Calculated properties

1. Al2TeSe2 [Cc]: HSE06 calculated band gap 1.8 eV
2. chalcopyrite LiInTe2: evGW0 calculated band gap 2.8 eV; vs experiment: band gap = 1.5 eV (tetragonal, direct)
3. In4SnSe8 [R3m]: HSEsol calculated band gap 0.5 eV
4. Th2IrBr2 [R-3m]: rev-vdW-DF2 calculated band gap 0.0 eV
5. Ag2SiSeS2 [Cmc21]: HSE06+D3 calculated band gap 2.3 eV
6. InGaN2 [I-42d]: HSE06 calculated band gap 1.5 eV; vs experiment: In0.5Ga0.5N (alloy, wurtzite, P63mc): band gap = 1.75 eV (film, 295 K, optical absorption)
7. Na3SbO4 [P2/c]: r2SCANh calculated band gap 4.0 eV
8. Zr3Nb2Ge3 [P6_3/mcm]: r2SCAN calculated band gap 0.0 eV
9. Fe2TiO5 [Cmcm]: r2SCAN calculated band gap 1.7 eV; vs experiment: band gap = 2.3 eV (pseudobrookite, single crystal, approximate value)
10. cadmium thiogallate (CdGa2S4): HSE06 calculated band gap 3.3 eV; vs experiment: band gap = 3.44 eV (single crystal, photoelectric measurements)
11. PbGe4O9 [C2]: DD-r2SCANH with spin-orbit coupling calculated band gap 6.0 eV
12. Rb2Te3 [Pnma]: HSE06 calculated band gap 1.4 eV
13. LiVO3 [R3c]: HSE06 calculated band gap 3.8 eV; vs experiment: LiVO3 (C2/c): band gap = 3.1 eV (powder, 295 K, diffuse reflectance)
14. BaTe2O6 [Cmcm]: HSE06 calculated band gap 3.3 eV
15. TaIBr4 [Pmmn]: r2SCAN calculated band gap 2.4 eV
16. Zr5AuIn2 [P4/mmm]: PBEsol calculated band gap 0.0 eV
17. rhombohedral PbNb2O6 [R3m]: r2SCANh calculated band gap 3.9 eV
18. La3GaOS5 [Pnma]: DD-r2SCANH with spin-orbit coupling calculated band gap 2.4 eV; vs experiment: band gap = 2.3 eV (diffuse reflectance)
19. AgAlTeS [I2_12_12_1]: r2SCAN calculated band gap 1.5 eV
20. RbBa4Sb3O [I4/mcm]: HSE06 calculated band gap 1.6 eV
21. La3Au3Bi4 [I-43d]: r2SCAN+rVV10 calculated band gap 0.6 eV
22. MgSb2Te4 [R-3m]: HSE06 calculated band gap 0.9 eV
23. MgCd2ZnTe4 [I-4]: HSE06 calculated band gap 2.0 eV
24. pyrite-type MgSe2 [Pa-3]: r2SCAN+rVV10 calculated band gap 2.0 eV